DFT results

Compound	Symmetry	System	observed	Functional	Result
Pb4SSe2Te	P2/m	-	-	DFT (r2SCAN)	theoretical lowest direct bandgap 0.490 eV
HfPtS4	P-3m1	-	-	rMGGAC	theoretical lowest direct bandgap 1.712 eV
Bi2S3 (bismuth trisulfide)	No. 159	(0001) in-plane biaxial strain of +1.6%	Bi2S3 (Pnma): smallest direct gap 1.7 eV (electrodeposited film)	DFT-PBEsol	theoretical lowest direct bandgap 0.638 eV
C6H3Cl2NO2	No. 11	at 2 GPa	-	rVV10	theoretical lowest direct bandgap 1.976 eV
chalcopyrite copper gallium disulfide	-	[100] axis strained uniaxially by +1.5%	unstrained CuGaS2 (I-42d): band gap 2.5 eV (77 K, direct, A transition, E parallel c, wavelength derivative reflectivity); unstrained CuGaS2 (I-42d): hole mass 0.69 m_e (single crystal, Hall-effect analysis)	hybrid DFT (HSE06)	theoretical lowest direct bandgap 2.166 eV; direction-averaged hole mass mh (harmonic mean) 0.507 m0; total energy per atom referenced to zero strain 0.790 meV/atom; applied uniaxial stress (σ > 0 for tension) 0.985 GPa
Mg2HfZrN4	P2/m	-	-	TASK	theoretical lowest direct bandgap 1.914 eV
RbLi3Ta4O12	No. 204	-	-	hybrid DFT (HSE06)	theoretical lowest direct bandgap 3.925 eV
BaSr2Mg3O6	No. 5	-	-	HSE12s	theoretical lowest direct bandgap 5.053 eV; direction-averaged hole mass mh (harmonic mean) 2.807 m0
KNa2YCl6	No. 146	(0001) in-plane biaxial strain of -1.5%	-	DFT (r2SCAN)	theoretical lowest direct bandgap 5.918 eV
SrNbNO2	No. 46	at 10 GPa	SrNbNO2 (alloy, I4/mcm) at ambient pressure: band gap 1.9 eV (optical absorption edge)	DFT (r2SCAN)	theoretical lowest direct bandgap 1.582 eV
Nb2Ir2GaBi	No. 122	-	-	hybrid DFT (HSE06)	theoretical lowest direct bandgap 1.103 eV; arithmetic mean of the Voigt and Reuss shear moduli 75.07 GPa; Hill Young's modulus EH 198.4 GPa; elastic stiffness coefficient c11 274.7 GPa; elastic stiffness coefficient c12 143.4 GPa; elastic stiffness coefficient c13 140.2 GPa
PbZn5S5Se	No. 156	-	-	DFT-PBEsol	theoretical lowest direct bandgap 1.346 eV
ScI3	P63/m	-	-	HISS	theoretical lowest direct bandgap 3.190 eV
In3Al3Se2Te4	No. 8	(001) in-plane biaxial strain of -0.5%	-	HSE06+D3	theoretical lowest direct bandgap 1.932 eV; total energy per atom referenced to zero strain 0.242 meV/atom; avg. in-plane stress (+ = tension) -0.234 GPa
C14H8O2	No. 14	-	-	r2SCAN0	theoretical lowest direct bandgap 4.351 eV
ScBiO4	No. 65	-	-	GW (G0W0@HSE06)	theoretical lowest direct bandgap 2.415 eV; median ħω of optical transitions 8.850 eV
ZrSn2SSe5	P3m1	-	-	hybrid DFT (HSE06)	theoretical lowest direct bandgap 1.637 eV
NaAgC2N2	No. 166	-	-	RS-DDH	theoretical lowest direct bandgap 5.128 eV; median ħω of optical transitions 10.39 eV
Cu2AgInTiSe4	No. 111	-	-	AK13	theoretical lowest direct bandgap 1.917 eV
RuAsSe	No. 4	-	-	B3LYP	theoretical lowest direct bandgap 2.372 eV
C5H3At2N	No. 42	keeping the C5H3I2N lattice	-	HSE06+D3(BJ)	theoretical lowest direct bandgap 3.852 eV
MgCd2Zn3Te6	No. 156	-	-	hybrid DFT (HSE06)	theoretical lowest direct bandgap 1.817 eV; direction-averaged hole mass mh (harmonic mean) 0.319 m0
CuAl5Se8	No. 216	-	-	hybrid DFT (HSE06)	theoretical lowest direct bandgap 1.669 eV
C5H6N2O4	No. 2	(010) in-plane biaxial strain of +2%	-	r2SCAN+D3(BJ)	theoretical lowest direct bandgap 3.607 eV
Sc2VAsO8	No. 38	(001) in-plane biaxial strain of +0.75%	-	GW (G0W0@PBEsol)	theoretical lowest direct bandgap 5.696 eV; median ħω of optical transitions 10.19 eV
SrPtBr6	No. 166	-	-	HSE06+D3	theoretical lowest direct bandgap 2.149 eV; direction-averaged hole mass mh (harmonic mean) 2.075 m0
C14H6Br2O2	No. 2	at 6 GPa	-	GW (G0W0@PBEsol)	theoretical lowest direct bandgap 2.242 eV
CrF6	R-3	at 2 GPa	-	DFT (LDA)	theoretical lowest direct bandgap 1.815 eV
C10H8Br2Cl2As2Pt	No. 2	-	-	HSE06+D3(BJ)	theoretical lowest direct bandgap 2.155 eV
CaCd2P2	No. 164	-	band gap 1.58 eV (powder, photoluminescence)	PBEsol+D3(BJ)	theoretical lowest direct bandgap 1.135 eV
AgGaO2 (silver gallate)	No. 156	-	AgGaO2 (Pna21): band gap 2.19 eV (powder)	DFT-PBEsol	theoretical lowest direct bandgap 1.311 eV
Ba2HfOS3	No. 71	(001) in-plane biaxial strain of +0.5%	-	hybrid DFT (HSE06)	theoretical lowest direct bandgap 2.639 eV; total energy per atom referenced to zero strain 0.651 meV/atom; avg. in-plane stress (+ = tension) 1.009 GPa